crystal  space group  system  functional  V/N [Å³ per atom]  expt.
Bi₄O₇  P1̄, #2  -  r²SCAN  15.6  volume = 15.47 Å³/atom (diffraction)
NbVP₂S₆  C2, #5  -  r²SCAN  20.6  -
Sr2MgMn2P2O2  I4/mmm  -  r²SCAN  16.8  -
LiMnOs3  P-3m1  -  r²SCAN  14.6  -
Mn₂WO₅  Pbca, #61  -  r2SCAN+U  13.0  -
TaSiN3  Cc  -  r²SCAN  11.8  -
GdAsO3  Cm  -  r²SCAN  15.2  -
HfNi₄As₄  P6̄m2, #187  -  r2SCAN+rVV10  14.7  -
NbSiO4  P1  -  r²SCAN  13.4  -
LaHg₂  P6/mmm, #191  -  r²SCAN  26.5  volume = 25.83 Å³/atom (diffraction)
FeRu  P63/mmc  -  r²SCAN  12.9  -
CsCuHfS₃  Cmcm, #63  -  r²SCAN  23.8  -
Bi₂InTe₃  P3̄m1, #164  -  r2SCAN+rVV10  33.4  -
Cu4ZrTi2O8  P2/m  -  r²SCAN  12.6  -
Rh₂Si₂Se  P4̄m2, #115  non-spin-polarized  r2SCAN+rVV10  17.6  -
Cr₂GeTe₃  P2₁/m, #11  -  r2SCAN+rVV10  24.9  -